Simulation summary

Q: What does SOGGA give for Y2Se3 [#167]?
A: The electron effective mass m* is 0.79 m₀.

Task: estimate the AM05 result for AgAuSn [R-3m] (remark: without LO-TO splitting).
Answer: ω_max(Γ) 190 1/cm

Task: estimate the LAK result for TiRhAs [F-43m] (+1% uniaxial strain along [111]).
Answer: theoretical band-gap energy 1.06 eV

Task: estimate the MACE-MPA-0 (machine-learned potential) result for Sc4As3S [#65] (remark: without LO-TO splitting).
Answer: ω_max(Γ) 262 1/cm

Task: estimate the r2SCAN result for ordered Cs0.75Rb1.25S [#6].
Answer: formation enthalpy -1.21 eV atom⁻¹

In the lab, KTa0.5Nb0.5O3 (alloy) shows a refractive index of 2.275 (film, at 488 nm).
Task: estimate the N12 result for ordered KTa0.5Nb0.5O3 [#44].
Answer: relative permittivity εr (electronic contribution, averaged over directions) 5.322 and orientationally averaged refractive index in the long-wavelength limit 2.307

Q: What does HSE06 give for Mg2Zn3Al [R-3m] (+0.8% biaxial strain in the (0001) plane) (remark: without LO-TO splitting)?
A: The ω_max(Γ) is 332 1/cm.

Q: What does HISS give for SrV2PdO8 [P-3]?
A: The theoretical band-gap energy is 4.17 eV.

Q: What does PET-OMat-S (machine-learned potential) give for MgBe3SeTe3 [#160] (-1.6% uniaxial strain along [0001]) (remark: without LO-TO splitting)?
A: The ω_max(Γ) is 538 1/cm.

Q: What does PBEsol give for Rb2SeO2F4 [#87] (on the lattice of Rb2TeO2F4)?
A: The frequency of the lowest Γ-point optical mode (negative values denote imaginary frequencies) is 51.78 1/cm, the relative permittivity εr (electronic contribution, averaged over directions) is 2.125, the orientationally averaged refractive index in the long-wavelength limit is 1.458 and the optical birefringence (extraordinary minus ordinary) is 0.033.

Task: estimate the GFN1-xTB (tight binding) result for ordered Ga0.6Al0.4P0.8As0.2 [#160].
Answer: bulk modulus B0 67 GPa

Q: What does TASK give for ordered MgIn1.5Ga0.5O4 [#166] (-2.4% biaxial strain in the (11-20) plane)?
A: The theoretical minimum direct energy gap is 4.000 eV.

Q: What does PBEsol give for ordered SrTe0.25Se0.75 [#166]?
A: The volume per atom is 31.2 Å³/atom.

Q: What does LDA give for Sc5SbBi4 [#71]?
A: The formation enthalpy is -0.88 eV atom⁻¹.

Task: estimate the PBEsol result for Ir2NbTaLa [#119] (remark: without LO-TO splitting).
Answer: ω_max(Γ) 228 1/cm

Q: What does HISS give for Bi2Al3SbO6 [#12]?
A: The theoretical band-gap energy is 0.00 eV.

Q: What does PBEsol give for SrRh2B2N [I4/mmm] (at 5 GPa)?
A: The volume per atom is 12.0 Å³/atom.

Measurements on InSb (P63mc) find a = 4.571, c = 7.522 Å (nanostructure, X-ray diffraction). Measurements on unstrained InSb (cubic, F-43m) find a density of 5.78 g/cm³.
Q: What does r2SCAN give for wurtzite InSb [P63mc] (-4.5% biaxial strain in the (0001) plane)?
A: The lattice parameter a is 4.416 Å, the cell parameter along the c axis is 7.802 Å, the calculated density is 5.962 g/cm³, the average nearest-neighbor distance is 2.768 Å, the shortest In nearest-neighbour distance is 2.768 Å and the longest center-to-vertex distance in the In coordination polyhedron is 2.823 Å.

Q: What does TASK give for ZnFeZr2 [#123]?
A: The density of states N(E) averaged over approximately EF ± 0.2 eV is 0.607 states/eV per atom, the Fermi velocity averaged over the Fermi surface is 3.532 10⁵ m/s, the DOS spin polarization near EF is -18.77 % and the max. atomic spin moment ms is 2.318 μB.

Task: estimate the HSE06 result for In4V2Hf [#139].
Answer: theoretical band-gap energy 0.00 eV

Q: What does vdW-DF-C09 give for InHg2CuSe4 [#82]?
A: The volume per atom is 27.1 Å³/atom.

Q: What does r2SCAN give for Li2MgCdBiSb [Pmm2]?
A: The formation enthalpy is -0.51 eV atom⁻¹.

Q: What does mBEEF give for ordered Zr0.5Ti0.5Mn2 [#216] (remark: doubtful)?
A: The density of states N(E) averaged over approximately EF ± 0.2 eV is 0.891 states/eV per atom, the DOS spin polarization near EF is 51.84 % and the max. atomic spin moment ms is 1.815 μB.

Q: What does PBEsol give for CsAgMgTe2 [I-4m2] (-1.5% uniaxial strain along [100])?
A: The volume per atom is 31.9 Å³/atom.